DFT results

CrOBr, sheet / GGA-PBEsol (remark: without LO-TO splitting) / highest optical phonon frequency at Γ: 597 cm-1
gupeiite (triiron silicide), cell parameters taken from Fe3Al / SevenNet-0 (machine-learned potential) (remark: without LO-TO splitting) / highest optical phonon frequency at Γ: 298 cm-1
ZrNCl, sheet, -0.75% uniaxial strain in its plane, at right angles to a shortest lattice vector / GGA-PBEsol (remark: without LO-TO splitting) / highest optical phonon frequency at Γ: 653 cm-1
Ag1 Ba1 Co1 In2 (I4mm, #107) / SevenNet-0 (machine-learned potential) (remark: without LO-TO splitting) / highest optical phonon frequency at Γ: 174 cm-1
Si1 Ti1 (Fm-3m, #225), -1.5% equibiaxial strain in (001), other strain components zero / GGA-PBEsol (remark: without LO-TO splitting) / highest optical phonon frequency at Γ: 433 cm-1
FeSi-type cobalt monogermanide, external pressure of 6 GPa / LDA (remark: without LO-TO splitting) / highest optical phonon frequency at Γ: 318 cm-1
SnS2 (tin disulfide), 2D sheet, uniaxial ε = +2% along the shortest lattice translation / GGA-PBE (remark: without LO-TO splitting) / highest optical phonon frequency at Γ: 338 cm-1
Al1 As1 Ga2 Sb2 (P3m1, #156) / MACE-MPA-0 (machine-learned potential) (remark: without LO-TO splitting) / highest optical phonon frequency at Γ: 296 cm-1
MgSiO3 (magnesium metasilicate) (C2/m, #12) / MACE-MPA-0 (machine-learned potential) (remark: without LO-TO splitting) / highest optical phonon frequency at Γ: 995 cm-1 [lab value: MgSiO3 (R-3): highest zone-centre phonon 802 cm⁻¹ (powder, 293 K, Raman spectroscopy)]
Si5C3 (P-43m) / GGA-PBEsol (remark: without LO-TO splitting) / highest optical phonon frequency at Γ: 666 cm-1
ordered AlSb0.25As0.75 (P-43m, #215), +1.5% equibiaxial strain in (001), other strain components zero / PET-OMAD-S+D3(BJ) (machine-learned potential) (remark: without LO-TO splitting) / highest optical phonon frequency at Γ: 376 cm-1
Al1 In1 O3 (R-3c, #167), cell parameters taken from YAlO3 / GGA-PBEsol (remark: without LO-TO splitting) / highest optical phonon frequency at Γ: 690 cm-1
ScCu2AlO4 (P-3m1) / r²SCAN (remark: without LO-TO splitting) / highest optical phonon frequency at Γ: 771 cm-1
InAl4N5 (R-3m), -1.5% biaxial strain in the (0001) plane / GGA-PBEsol (remark: without LO-TO splitting) / highest optical phonon frequency at Γ: 811 cm-1
ThAs (thorium monoarsenide) (Pm-3m, #221) / GGA-PBEsol (remark: without LO-TO splitting) / highest optical phonon frequency at Γ: 147 cm-1
N3 Ta2 V1 (P3, #143) / MACE-MPA-0 (machine-learned potential) (remark: without LO-TO splitting) / highest optical phonon frequency at Γ: 576 cm-1